{"formula": "ScIn2Te4", "sg": "R-3m", "xc": "r2SCAN+rVV10", "formation energy [eV/atom]": -0.71}
{"formula": "TiPd2Al3(001) slab", "sg": "P4/mmm", "xc": "r2SCAN", "surface energy [J/m2]": 1.96}
{"formula": "TbSnGe(021) slab", "sg": "Cmcm", "xc": "r2SCAN", "surface energy [J/m2]": 0.93}
{"formula": "Sc2SeS2", "sg": "Fddd", "xc": "G₀W₀@r2SCAN, before the exciton", "calculated band gap by G0W0, before the exciton [eV]": 2.06}
{"formula": "SiAs", "sg": "P63/mmc", "xc": "HSE06", "calculated band gap [eV]": 1.28, "observed": "SiAs (C2/m): band gap 1.45 eV (powder, diffuse reflectance)"}
{"formula": "LaInTeO6", "sg": "P-31c", "case": "V_O×, at the O-rich extreme", "xc": "r2SCAN", "formation energy [eV]": 3.24}
{"formula": "CuZn2GaSe4", "sg": "I-4", "xc": "r2SCAN+rVV10", "volume [Å³/atom]": 22.0}
{"formula": "TaVC", "sg": "P3m1", "case": "(01-12) surface", "xc": "r2SCAN+rVV10", "surface energy [J/m2]": 3.24}
{"formula": "KLiO", "sg": "Cmce", "xc": "PBE0", "volume [Å³/atom]": 14.7}
{"formula": "Zr3ZnO(130) slab", "sg": "Cmcm", "xc": "the study of adsorption in HSE06 (starting from r2SCAN's structures)", "adsorption energy of H by HSE06 [eV]": -1.23}
{"formula": "Pr2Ni5B4(001) slab", "sg": "C2/m", "case": "spin-paired calculation", "xc": "RPBE", "work function [eV]": 2.55}
{"formula": "α-strontium metatantalate", "xc": "r2SCAN", "shear modulus [GPa]": 82, "Young's modulus [GPa]": 205}
{"formula": "Ho3Tl(221) slab", "sg": "Pm-3m", "xc": "r2SCAN", "surface energy [J/m2]": 1.13}
{"formula": "TaNb4Ga3", "sg": "I4/mcm", "xc": "r2SCAN", "shear modulus [GPa]": 90, "Young's modulus [GPa]": 230}
{"formula": "anti-Ruddlesden-Popper Ca4Sb2O", "sg": "I4/mmm", "case": "start: r²SCAN", "xc": "GW (G₀W₀@r2SCAN)", "calculated band gap [eV]": 2.13}
{"formula": "AuSn3", "sg": "I-42m", "xc": "r2SCAN+rVV10", "formation energy [eV/atom]": 0.01}
{"formula": "V5B6", "sg": "Cmmm", "xc": "r2SCAN", "bulk modulus [GPa]": 291}
{"formula": "AgI (silver iodide)", "sg": "F-43m", "xc": "r2SCAN", "electronic permittivity by r2SCAN": 4.69, "observed": "electronic permittivity 4.72 (zinc blende)"}
{"formula": "α-sodium antimony disulfide", "xc": "r2SCAN", "density [g/cm³]": 3.57, "energy above competing phases [meV/atom]": -59, "cohesive energy [eV/atom]": 3.18, "observed": "NaSbS2 (β, NaCl type, high-temperature modification, Fm-3m): density 3.6 g/cm³ (X-ray density)"}
{"formula": "Li2TaNbO6", "sg": "R3", "case": "Sc on Nb's site", "xc": "the study of a defect (r2SCAN, along one configuration coordinate)", "width of the defect's emission band at half its height, at 300 K [eV]": 0.74, "defect's Huang-Rhys factor": 24.7}
{"formula": "Hg2CdTe2Se", "sg": "Imm2", "case": "(132) surface", "xc": "r2SCAN+rVV10", "surface energy [J/m2]": 0.31}
{"formula": "Cd5TeSe4", "sg": "I-4", "xc": "HSE06", "calculated least direct gap [eV]": 1.49, "observed": "CdSe0.8Te0.2 (alloy, P63mc): band gap 1.56 eV (film, optical absorption)"}
{"formula": "OsPdAl2", "sg": "P4/mmm", "xc": "r2SCAN", "formation energy [eV/atom]": -0.74}
{"formula": "CuGa3As2Te2", "sg": "P-4m2", "xc": "the study of doping limits (r2SCAN+rVV10, against HSE06's band edges)", "n-type doping limit below the conduction-band bottom [eV]": 0.41, "p-type doping limit above the valence-band top [eV]": -0.41, "higher doping limit [eV]": 0.41}